With Boltzmann equation in r2SCAN, we obtain for AlGaN2 (No. 156) a Wigner coherence term as a fraction of the total lattice thermal conductivity at 300 K (r2SCAN, Boltzmann transport) of 0.03 %, a max-to-min anisotropy ratio of the phonon thermal conductivity at 300 K from r²SCAN BTE calculations of 1.60, a lowest directional κ_L at 300 K (r2SCAN, phonon BTE) of 133.08 W/m·K, a mean relative spectral width of the phonon modes at 300 K from Boltzmann transport theory at the r²SCAN level of 0.31 % and a κ_l,avg (300 K, phonon BTE, r2SCAN) of 186.59 W/m·K. With Boltzmann equation in r2SCAN, we obtain for GaLa3O6 (No. 36) a Wigner coherence term as a fraction of the total lattice thermal conductivity at 300 K (r2SCAN, Boltzmann transport) of 11.48 %, a max-to-min anisotropy ratio of the phonon thermal conductivity at 300 K from r²SCAN BTE calculations of 1.65, a lattice thermal conductivity along the least conductive direction at 300 K (r2SCAN) of 2.54 W/m·K, a mean relative spectral width of the phonon modes at 300 K from Boltzmann transport theory at the r²SCAN level of 2.58 % and a κ_l,avg (300 K, phonon BTE, r2SCAN) of 3.23 W/m·K. With Boltzmann equation in r2SCAN, we obtain for cubic Mg2Si a Wigner coherence term as a fraction of the total lattice thermal conductivity at 300 K (r2SCAN, Boltzmann transport) of 1.00 %, a max-to-min anisotropy ratio of the phonon thermal conductivity at 300 K from r²SCAN BTE calculations of 1.00, a lowest directional κ_L at 300 K (r2SCAN, phonon BTE) of 12.44 W/m·K, a mean relative spectral width of the phonon modes at 300 K from Boltzmann transport theory at the r²SCAN level of 1.40 % and an avg. lattice thermal conductivity (LTC) at 300 K with the r2SCAN meta-GGA of 12.4 W/m·K. Experimentally, Mg2Si (Fm-3m) has a thermal conductivity of 8 W/(m K) (300 K, lattice part, approximate). With Boltzmann equation in r2SCAN, we obtain for Ag2GeMgS4 (No. 82) a Wigner coherence term as a fraction of the total lattice thermal conductivity at 300 K (r2SCAN, Boltzmann transport) of 22.36 %, a max-to-min anisotropy ratio of the phonon thermal conductivity at 300 K from r²SCAN BTE calculations of 1.18, a lowest directional κ_L at 300 K (r2SCAN, phonon BTE) of 0.59 W/m·K, a mean relative spectral width of the phonon modes at 300 K from Boltzmann transport theory at the r²SCAN level of 5.13 % and a κ_l,avg (300 K, phonon BTE, r2SCAN) of 0.67 W/m·K. Calculations on AlCu2InS2Se2 (No. 5) with Boltzmann equation in r2SCAN yield a Wigner coherence term as a fraction of the total lattice thermal conductivity at 300 K (r2SCAN, Boltzmann transport) of 1.80 %, a max-to-min anisotropy ratio of the phonon thermal conductivity at 300 K from r²SCAN BTE calculations of 1.19, a lowest directional κ_L at 300 K (r2SCAN, phonon BTE) of 4.62 W/m·K, a mean relative spectral width of the phonon modes at 300 K from Boltzmann transport theory at the r²SCAN level of 2.85 % and a κ_l,avg (300 K, phonon BTE, r2SCAN) of 5.04 W/m·K. With Boltzmann equation in r2SCAN, we obtain for Na5O5V (No. 57) a Wigner coherence term as a fraction of the total lattice thermal conductivity at 300 K (r2SCAN, Boltzmann transport) of 30.79 %, a max-to-min anisotropy ratio of the phonon thermal conductivity at 300 K from r²SCAN BTE calculations of 1.31, a lowest directional κ_L at 300 K (r2SCAN, phonon BTE) of 1.65 W/m·K, a mean relative phonon linewidth at 300 K (r2SCAN) of 3.7 % and an avg. lattice thermal conductivity (LTC) at 300 K with the r2SCAN meta-GGA of 1.95 W/m·K. Calculations on La2MgO12Sr2Ti3 (No. 1) with Boltzmann equation in r2SCAN yield a Wigner coherence term as a fraction of the total lattice thermal conductivity at 300 K (r2SCAN, Boltzmann transport) of 41.47 %, a lattice thermal conductivity anisotropy κ_max/κ_min at 300 K (r2SCAN) of 1.21, a lattice thermal conductivity along the least conductive direction at 300 K (r2SCAN) of 2.19 W/m·K, a mean relative phonon linewidth at 300 K (r2SCAN) of 4.5 % and a κ_l,avg (300 K, phonon BTE, r2SCAN) of 2.42 W/m·K. Calculations on GeNaSbTe3 (No. 156) with Boltzmann equation in r2SCAN+rVV10 yield a Wigner coherence term as a fraction of the total lattice thermal conductivity at 300 K (r2SCAN, Boltzmann transport) of 25.12 %, a max-to-min anisotropy ratio of the phonon thermal conductivity at 300 K from r²SCAN BTE calculations of 1.90, a lowest directional κ_L at 300 K (r2SCAN, phonon BTE) of 0.58 W/m·K, a mean relative spectral width of the phonon modes at 300 K from Boltzmann transport theory at the r²SCAN level of 5.32 % and a r²SCAN+rVV10 κ_l,avg at T = 300 K of 0.926 W/m·K. With Boltzmann equation in r2SCAN+rVV10, we obtain for GeInTe3 (No. 162) a Wigner coherence term as a fraction of the total lattice thermal conductivity at 300 K (r2SCAN, Boltzmann transport) of 5.89 %, a max-to-min anisotropy ratio of the phonon thermal conductivity at 300 K from r²SCAN BTE calculations of 2.96, a lowest directional κ_L at 300 K (r2SCAN, phonon BTE) of 0.76 W/m·K, a mean relative spectral width of the phonon modes at 300 K from Boltzmann transport theory at the r²SCAN level of 2.74 % and a r²SCAN+rVV10 κ_l,avg at T = 300 K of 1.75 W/m·K. Experiment gives GeInTe3 (R-3) a thermal conductivity of 1.083 W/(m K) (polycrystal, 300 K, less the electrons' part, total conductivity less the Wiedemann-Franz electronic part). Calculations on LaGaSe2 (Pm) with Boltzmann equation in r2SCAN yield a Wigner coherence term as a fraction of the total lattice thermal conductivity at 300 K (r2SCAN, Boltzmann transport) of 2.23 %, a max-to-min anisotropy ratio of the phonon thermal conductivity at 300 K from r²SCAN BTE calculations of 1.26, a lowest directional κ_L at 300 K (r2SCAN, phonon BTE) of 2.85 W/m·K, a mean relative spectral width of the phonon modes at 300 K from Boltzmann transport theory at the r²SCAN level of 1.67 % and a κ_l,avg (300 K, phonon BTE, r2SCAN) of 3.16 W/m·K. With Boltzmann equation in r2SCAN, we obtain for Nd2O4Sr (No. 227) a Wigner coherence term as a fraction of the total lattice thermal conductivity at 300 K (r2SCAN, Boltzmann transport) of 3.51 %, a max-to-min anisotropy ratio of the phonon thermal conductivity at 300 K from r²SCAN BTE calculations of 1.00, a lowest directional κ_L at 300 K (r2SCAN, phonon BTE) of 10.70 W/m·K, a mean relative phonon linewidth at 300 K (r2SCAN) of 2.2 % and an avg. lattice thermal conductivity (LTC) at 300 K with the r2SCAN meta-GGA of 10.7 W/m·K. With Boltzmann equation in r2SCAN, we obtain for CdLi2SnTe4 (No. 82) a Wigner coherence term as a fraction of the total lattice thermal conductivity at 300 K (r2SCAN, Boltzmann transport) of 1.41 %, a max-to-min anisotropy ratio of the phonon thermal conductivity at 300 K from r²SCAN BTE calculations of 1.18, a lowest directional κ_L at 300 K (r2SCAN, phonon BTE) of 2.95 W/m·K, a mean relative spectral width of the phonon modes at 300 K from Boltzmann transport theory at the r²SCAN level of 2.47 % and an avg. lattice thermal conductivity (LTC) at 300 K with the r2SCAN meta-GGA of 3.1 W/m·K. Calculations on BaO6TeTi (No. 149) with Boltzmann equation in r2SCAN yield a Wigner coherence term as a fraction of the total lattice thermal conductivity at 300 K (r2SCAN, Boltzmann transport) of 3.48 %, a max-to-min anisotropy ratio of the phonon thermal conductivity at 300 K from r²SCAN BTE calculations of 1.71, a lowest directional κ_L at 300 K (r2SCAN, phonon BTE) of 3.42 W/m·K, a mean relative phonon linewidth at 300 K (r2SCAN) of 1.7 % and an avg. lattice thermal conductivity (LTC) at 300 K with the r2SCAN meta-GGA of 5.05 W/m·K. With Boltzmann equation in r2SCAN+rVV10, we obtain for OTeTh (No. 129) a Wigner coherence term as a fraction of the total lattice thermal conductivity at 300 K (r2SCAN, Boltzmann transport) of 3.00 %, a max-to-min anisotropy ratio of the phonon thermal conductivity at 300 K from r²SCAN BTE calculations of 2.83, a lowest directional κ_L at 300 K (r2SCAN, phonon BTE) of 2.39 W/m·K, a mean relative spectral width of the phonon modes at 300 K from Boltzmann transport theory at the r²SCAN level of 1.70 % and a κ_l,avg (300 K, phonon BTE, r2SCAN) of 5.32 W/m·K. With Boltzmann equation in r2SCAN, we obtain for BeCdSi2Sb4 (I-4) a Wigner coherence term as a fraction of the total lattice thermal conductivity at 300 K (r2SCAN, Boltzmann transport) of 0.24 %, a max-to-min anisotropy ratio of the phonon thermal conductivity at 300 K from r²SCAN BTE calculations of 1.29, a lowest directional κ_L at 300 K (r2SCAN, phonon BTE) of 12.55 W/m·K, a mean relative spectral width of the phonon modes at 300 K from Boltzmann transport theory at the r²SCAN level of 0.49 % and an avg. lattice thermal conductivity (LTC) at 300 K with the r2SCAN meta-GGA of 14.9 W/m·K. Calculations on AlTaO4 (C2/m) with Boltzmann equation in r2SCAN yield a Wigner coherence term as a fraction of the total lattice thermal conductivity at 300 K (r2SCAN, Boltzmann transport) of 1.72 %, a max-to-min anisotropy ratio of the phonon thermal conductivity at 300 K from r²SCAN BTE calculations of 1.53, a lowest directional κ_L at 300 K (r2SCAN, phonon BTE) of 15.01 W/m·K, a mean relative spectral width of the phonon modes at 300 K from Boltzmann transport theory at the r²SCAN level of 1.34 % and a κ_l,avg (300 K, phonon BTE, r2SCAN) of 17.85 W/m·K. In the lab, it shows a thermal conductivity of 3.9 W/(m K) (polycrystal, 94.5% dense, 298 K, laser flash with DSC heat capacity). Calculations on Bi2O9Si3 (No. 176) with Boltzmann equation in r2SCAN yield a Wigner coherence term as a fraction of the total lattice thermal conductivity at 300 K (r2SCAN, Boltzmann transport) of 10.88 %, a lattice thermal conductivity anisotropy κ_max/κ_min at 300 K (r2SCAN) of 1.12, a lattice thermal conductivity along the least conductive direction at 300 K (r2SCAN) of 2.49 W/m·K, a mean relative phonon linewidth at 300 K (r2SCAN) of 2.2 % and a κ_l,avg (300 K, phonon BTE, r2SCAN) of 2.69 W/m·K. Calculations on Te2SeO7 (Pmn21) with Boltzmann equation in r2SCAN+rVV10 yield a Wigner coherence term as a fraction of the total lattice thermal conductivity at 300 K (r2SCAN, Boltzmann transport) of 15.11 %, a lattice thermal conductivity along the least conductive direction at 300 K (dispersion-corrected r2SCAN) of 1.31 W/m·K, a mean relative phonon linewidth at 300 K (dispersion-corrected r2SCAN) of 2.8 % and a κ_l,avg (300 K, phonon BTE, r2SCAN) of 1.63 W/m·K. Calculations on Mg2In2Se4S (P-3m1) with Boltzmann equation in r2SCAN+rVV10 yield a Wigner coherence term as a fraction of the total lattice thermal conductivity at 300 K (r2SCAN, Boltzmann transport) of 6.29 % and a mean relative phonon linewidth at 300 K (dispersion-corrected r2SCAN) of 5.5 %. With Boltzmann equation in r2SCAN, we obtain for Cd4HgTe5 (No. 160) a Wigner coherence term as a fraction of the total lattice thermal conductivity at 300 K (r2SCAN, Boltzmann transport) of 6.61 %, a max-to-min anisotropy ratio of the phonon thermal conductivity at 300 K from r²SCAN BTE calculations of 1.40, a lowest directional κ_L at 300 K (r2SCAN, phonon BTE) of 1.18 W/m·K, a mean relative spectral width of the phonon modes at 300 K from Boltzmann transport theory at the r²SCAN level of 4.31 % and an avg. lattice thermal conductivity (LTC) at 300 K with the r2SCAN meta-GGA of 1.5 W/m·K. With Boltzmann equation in r2SCAN, we obtain for Ba3O9W2 (No. 167) a Wigner coherence term as a fraction of the total lattice thermal conductivity at 300 K (r2SCAN, Boltzmann transport) of 23.59 %, a lattice thermal conductivity anisotropy κ_max/κ_min at 300 K (r2SCAN) of 1.18, a lattice thermal conductivity along the least conductive direction at 300 K (r2SCAN) of 1.39 W/m·K, a mean relative phonon linewidth at 300 K (r2SCAN) of 3.8 % and a κ_l,avg (300 K, phonon BTE, r2SCAN) of 1.47 W/m·K. Calculations on MgP2Zn2 (No. 164) with Boltzmann equation in r2SCAN yield a Wigner coherence term as a fraction of the total lattice thermal conductivity at 300 K (r2SCAN, Boltzmann transport) of 7.00 %, a max-to-min anisotropy ratio of the phonon thermal conductivity at 300 K from r²SCAN BTE calculations of 1.46, a lowest directional κ_L at 300 K (r2SCAN, phonon BTE) of 2.61 W/m·K, a mean relative spectral width of the phonon modes at 300 K from Boltzmann transport theory at the r²SCAN level of 4.60 % and a κ_l,avg (300 K, phonon BTE, r2SCAN) of 3.41 W/m·K. Calculations on AsMgPSn (No. 24) with Boltzmann equation in r2SCAN yield a Wigner coherence term as a fraction of the total lattice thermal conductivity at 300 K (r2SCAN, Boltzmann transport) of 0.58 %, a max-to-min anisotropy ratio of the phonon thermal conductivity at 300 K from r²SCAN BTE calculations of 1.08, a lowest directional κ_L at 300 K (r2SCAN, phonon BTE) of 12.81 W/m·K, a mean relative spectral width of the phonon modes at 300 K from Boltzmann transport theory at the r²SCAN level of 0.79 % and an avg. lattice thermal conductivity (LTC) at 300 K with the r2SCAN meta-GGA of 13.4 W/m·K. Calculations on Ga2SiSe (I-42d) with Boltzmann equation in r2SCAN yield a Wigner coherence term as a fraction of the total lattice thermal conductivity at 300 K (r2SCAN, Boltzmann transport) of 1.18 %, a max-to-min anisotropy ratio of the phonon thermal conductivity at 300 K from r²SCAN BTE calculations of 1.10, a lowest directional κ_L at 300 K (r2SCAN, phonon BTE) of 10.74 W/m·K, a mean relative spectral width of the phonon modes at 300 K from Boltzmann transport theory at the r²SCAN level of 0.83 % and a κ_l,avg (300 K, phonon BTE, r2SCAN) of 11.46 W/m·K.